Calculated properties

G0W0@r2SCAN run on TlPSe2S (space group Immm), start: r²SCAN finished: smallest vertical quasi-particle gap at the G₀W₀ level with an r²SCAN reference = 2.26 eV, difference between the direct and fundamental band gaps (G0W0 from r2SCAN) = 0.01 eV
r²SCAN run on IrSiP (space group Pmn21) finished: ε(0) = 26.1
r²SCAN run on MoMn2B4 (space group Immm) finished: charge-current spin polarization Pj (majority spin positive) = -18 %, smallest unscreened plasma frequency for any polarisation direction = 4.21 eV, intraband plasma frequency maximised over crystal directions = 4.80 eV, resistivity–mean free path product = 11.4 10⁻¹⁶ Ω m², resistivity × electron MFP, best axis = 10.2 10⁻¹⁶ Ω m², resistivity–mean free path product along the least favorable axis = 14.0 10⁻¹⁶ Ω m²
HSE06 run on SrThN2 (space group R-3m) finished: theoretical minimum direct band gap = 1.87 eV
PBEsol with the coupling to phonons run on Ta2NbGaB4 (space group P3m1) finished: Sommerfeld coefficient = 8.53 mJ/(mol K²)
PBEsol run on thorium monoantimonide (ThSb) (space group Fm-3m) finished: minimum eigenvalue of the electron-phonon resistivity tensor ρe-ph at 300 K = 18.59 μΩ cm, resistivity anisotropy ρ_max/ρ_min = 1.00, phonon-limited electrical resistivity at 77 K from the Ziman formula = 3.92 μΩ cm, phonon-limited (1/ρ)(dρ/dT) at T = 300 K = 0.34 % per K, τ_Drude(300 K) = 11.6 fs, Drude plasma frequency ωp from PBEsol = 4.77 eV
r²SCAN run on Li2ZnGa (space group F-43m) finished: plasma frequency anisotropy ωp,mid/ωp,max along the principal axes = 1
r2SCAN+rVV10 run on SrB2O4 (space group Pbcn) (remark: without LO-TO splitting) finished: highest optical phonon frequency at Γ = 1591 cm^-1
r2SCAN, for one domain at 0 K run on KBi2SbO6 (space group R3) finished: absolute c-axis piezoelectric strain coefficient d33 = 32.7 pC/N
an optimally tuned hybrid (PBE-based) run on CsYZnSe3 (space group Cmcm) finished: tuned short-range exact-exchange mixing parameter = 37.0 %, spread Ω of the Wannier function used in the optimal tuning = 2.56 Å²
r²SCAN run on ZnAlSbTe (space group R3m) finished: mass density = 4.88 g cm⁻³, signed distance to the hull of all other phases (positive above) = 9 meV per atom, cohesive energy = 2.88 eV per atom
r2SCAN+rVV10, for the best-conducting or the mean polarisation run on K2Ba2Pt (space group R3m) finished: ħω_p of the lowest plasmon (most conductive polarisation or polarisation average) = 6.00 eV
r²SCAN run on Dy3AgGeS7 (space group P63) finished: formation enthalpy = -1.62 eV per atom
Boltzmann equation in PET-MAD, on a structure that the potential relaxed and DFT didn't run on NaCuRh2O4 (space group P-3m1), temperature: 300 finished: MLIP-BTE fraction of phonon thermal conductivity arising from intermode tunneling at 300 K = 1 %, four-phonon scattering rate normalized to the total rate for heat-carrying phonons at 300 K (BTE with MLP force constants) = 7 %, MFP below which phonons contribute 50% of κ_lat at 300 K (ML potential, BTE) = 55.2 nm
phonons alone in r2SCAN, at 300 K run on Ba2Al2I (space group P6_3/mmc) finished: mean free path of conduction electrons at 300 K with the r2SCAN meta-GGA = 4.7 nm
r2SCAN, of the electrons alone, at long wavelengths run on Sb2S3 (space group Pnma) finished: optical birefringence = 0.834, refr. index = 3.329; vs experimental value: Sb2S3 (amorphous): refractive index 2.943 (at 800 nm, ellipsometry); Sb2S3 (stibnite, Pnma): size of the birefringence 0.37 (single crystal, at 431 nm, difference of two measured principal indices)
r2SCAN+rVV10, from the Fermi surface run on YRh3Ga2 (space group P6/mmm) finished: ⟨ωp⟩ = 5.00 eV
r²SCAN run on stannous fluoride (SnF2) (space group Fm-3m) finished: mass density = 5.27 g cm⁻³, signed distance to the hull of all other phases (positive above) = 143 meV per atom, cohesive energy = 3.93 eV per atom; vs experimental value: SnF2 (C2/c): cohesive energy 3.81 eV per atom (heats of formation); SnF2 (monoclinic, C2/c): density 4.8749 g/cm³ (single crystal, 293 K, buoyancy)
PBEsol run on lithium calcium germanate (Li2CaGeO4) (space group I-42m) finished: volume per atom = 10.8 Å³/atom; vs experimental value: volume 10.89 Å³/atom (diffraction)
r2SCAN+rVV10 run on SrZnSi (space group P6_3/mmc) finished: magnetization M = 0.00 Bohr magnetons per atom
r²SCAN run on CaMg2GaN3 (space group R3m) finished: ε_inf = 5.63, lowest zone-center optical phonon frequency = 110 cm^-1, highest phonon frequency at Γ with the non-analytical term correction = 708 cm^-1, mean polar phonon frequency = 312 cm^-1
rev-vdW-DF2 run on MoAsTe2 (space group P-3m1) finished: formation enthalpy = -0.18 eV per atom
r²SCAN run on Mn7CuSi13 (space group Cc) finished: ε_inf = 25.92, lowest zone-center optical phonon frequency = 89 cm^-1, highest phonon frequency at Γ with the non-analytical term correction = 570 cm^-1
r2SCAN+rVV10 with independent particles and r2SCAN+rVV10's gap run on CsCuTiSe3 (space group Cmc2_1), gap: own, wavelength: 589, thickness: 500 finished: ε∞ (IPA) = 10.29